| Formula | Space group | Case | Method | Remark | Result | experiment |
|---|---|---|---|---|---|---|
| Na$_3$SbO$_4$ (sodium orthoantimonate) | P2/c, #13 | - | strained cells' stresses (r2SCAN) | - | P-wave modulus (AMSET input) 147 GPa | - |
| ThNbC2 | R-3m | - | anisotropic Eliashberg theory in r2SCAN | - | superconducting transition temperature from anisotropic Eliashberg theory with the r2SCAN functional 9.1 K | - |
| V$_8$O | P4$_2$/mnm, #136 | - | r2SCAN+rVV10 | - | calculated band gap 0.00 eV | - |
| Tb(SH)S | P2$_1$/m, #11 | - | HSE06 | 4f levels left out | calculated min. direct gap 3.04 eV | - |
| Zn$_2$TeO$_5$ | C2/c, #15 | - | r²SCAN | - | ΔH$_f$ -1.37 eV per atom | - |
| LiMgIn | P3m1, #156 | - | r²SCAN | - | bulk modulus 37 GPa | - |
| Ta$_5$As$_4$ | I4/m, #87 | - | the Boltzmann equation for a metal (on r2SCAN's electron-phonon coupling, with PBEsol's spin-orbit correction) | - | electron mean free path λ at room temperature (r2SCAN, with any SOC correction) 5.6 nm; intrinsic (phonon-limited) resistivity ρ at room temperature 64.67 uOhm cm; r2SCAN resistivity of a square wire of width 8 nm at room temperature, including any spin-orbit correction 55.8 uOhm cm; r2SCAN Drude scattering time τ of electrons at room temperature, including any SOC correction 14.1 fs; ρ$_{max}$/ρ$_{min}$ over directions (r2SCAN, SOC-corrected where applicable) 2.76; minimum over directions of the phonon-limited resistivity ρ at room temperature (r2SCAN, with SOC correction if any) 37.19 uOhm cm | - |
| (1 5 1)-oriented SrMg$_4$Ga$_2$ surface | Cmmm, #65 | - | r²SCAN | - | surface energy per unit area 0.81 J m⁻² | - |
| Mg$_2$ZnS$_3$ | Cmc2$_1$, #36 | temperature: 600, bands: hse06, carriers: holes, doping: 19 | AMSET without the carriers' screening of phonons (r2SCAN's bands fitted to HSE06's, with spin-orbit coupling) | - | Seebeck coefficient calculated with AMSET at 600 K and a hole concentration of 10¹⁹ cm⁻³ 494 uV/K; maximum p-type power factor at 600 K from AMSET 7.3 μW/(cm K²); (S²σ)_max for hole doping along the highest-PF axis (AMSET, T = 600 K) 8.7 μW/(cm K²); thermoelectric power factor (PF) anisotropy ratio, best/worst axis, with hole doping optimized for the best axis (AMSET, T = 600 K) 1.3; peak p-type ZT at 600 K with an assumed lattice thermal conductivity 0.32 | - |
| MnCN$_2$ (manganese carbodiimide) | R-3m, #166 | - | r²SCAN | - | wavenumber of the lowest optical phonon at the Γ point 209 cm^-1 | - |
| (0 0 1)-oriented IrSbSe$_4$ surface | P2$_1$/c, #14 | - | r2SCAN+rVV10 | - | surface energy per unit area 0.26 J m⁻² | - |
| (1 1 2)-oriented Sc$_4$ZrN$_5$ surface | I4/mmm, #139 | - | r²SCAN | - | E$_{vac}$ − E$_F$ 2.34 eV | - |
| Cu3AsS4 | Pmn21 | - | r²SCAN | - | bulk modulus 82 GPa | - |
| Zr$_3$SnO$_8$ | I-42m, #121 | - | an optimally tuned hybrid (PBE-based) | - | tuned fraction of short-range exact exchange 23.7 %; Wannier spread Ω of the orbital used for tuning 1.54 Å² | - |
| CuAu-ordered CuGaS2 | P-4m2 | - | Boltzmann equation in r2SCAN | - | wave-like tunneling fraction of the lattice thermal conductivity at room temperature from the Boltzmann transport equation with r2SCAN 0.67 %; r2SCAN Boltzmann-transport lattice thermal conductivity anisotropy (highest/lowest direction) at room temperature 1.24; lattice contribution to the thermal conductivity along the least conducting axis at room temperature, calculated by solving the BTE with the r²SCAN functional 10.78 W/(m K); average relative linewidth ⟨Γ/ω⟩ at room temperature from the r2SCAN phonon Boltzmann equation 2.12 %; lattice thermal conductivity (κ$_{xx}$ + κ$_{yy}$ + κ$_{zz}$)/3 at room temperature (r2SCAN, BTE) 12.47 W/(m K) | CuGaS2 (I-42d): thermal conductivity 9.3 W/(m K) (295 K) |
| Mg$_3$Ni$_2$O$_6$ | C2/m, #12 | - | r²SCAN | - | ΔH$_f$ -1.98 eV per atom | - |